Calculated properties

- Li₇Pb₂ [Cmmm, #65], Sb-for-Pb substitution (Sb_Pb) (next to 13 Li and 1 Pb), sublattice concentration 1/8: r²SCAN density of electronic states g(E) within roughly 0.4 eV on either side of the Fermi level 0.210 states/eV per atom
- Ni [Fm-3m]: GGA-PBE density of electronic states g(E) within roughly 0.4 eV on either side of the Fermi level 1.490 states/eV per atom, spin polarisation of the electronic states near the Fermi level -66.33 %, largest single-site spin moment (m_max) 0.664 μ_B, ħω_p (directional average) 7.226 eV, direction-averaged ρλ 3.985 10⁻¹⁶ Ω m² [observed: ordered moment = 0.62 μB (for Ni, neutron scattering), plasma energy = 4.9 eV; Ni (Fm-3m): product of resistivity and mean free path = 18.3 10⁻¹⁶ Ω m² (film, 295 K, by Fuchs' model, Fuchs-Sondheimer fit of resistivity against thickness)]
- Sb4P3Cl3 [Pm]: vdW-DF-cx density of electronic states g(E) within roughly 0.4 eV on either side of the Fermi level 0.167 states/eV per atom
- ZrTi₂ [P6̄m2, #187], Mo-for-Zr substitution (Mo_Zr), sublattice concentration 1/12: r²SCAN density of electronic states g(E) within roughly 0.4 eV on either side of the Fermi level 1.104 states/eV per atom
- BaPd2PAs [P4/mmm]: GGA-PBEsol (remark: doubtful) density of electronic states g(E) within roughly 0.4 eV on either side of the Fermi level 0.436 states/eV per atom
- HfTa₂C₃ [P3̄m1, #164], W-for-Hf substitution (W_Hf), sublattice concentration 1/4: GGA-PBE density of electronic states g(E) within roughly 0.4 eV on either side of the Fermi level 0.304 states/eV per atom
- ordered Hf₀.₅Ti₀.₅Si [Pmc2₁, #26], Zr-for-Ti substitution (Zr_Ti), with 12.5% zirconium: GGA-PBE density of electronic states g(E) within roughly 0.4 eV on either side of the Fermi level 0.361 states/eV per atom
- TiTaO₄ [P2₁/c, #14]: GGA-PBE density of electronic states g(E) within roughly 0.4 eV on either side of the Fermi level 0.464 states/eV per atom, spin polarisation of the electronic states near the Fermi level 61.43 %, largest single-site spin moment (m_max) 0.504 μ_B
- ordered Sn₀.₁₂₅Si₀.₈₇₅ [P3m1, #156]: GFN1-xTB (tight binding) density of electronic states g(E) within roughly 0.4 eV on either side of the Fermi level 0.122 states/eV per atom
- TaN [P6₃/mmc, #194]: LDA density of electronic states g(E) within roughly 0.4 eV on either side of the Fermi level 0.249 states/eV per atom
- MoZn₇ [Fm3̄m, #225]: optB86b-vdW density of electronic states g(E) within roughly 0.4 eV on either side of the Fermi level 0.276 states/eV per atom
- HfZrTa₂O₈ [Pm, #6], neutral O vacancy defect (v_O) (next to 1 Hf, 1 Ta and 2 Zr), 24-atom supercell: GGA-PBEsol density of electronic states g(E) within roughly 0.4 eV on either side of the Fermi level 0.360 states/eV per atom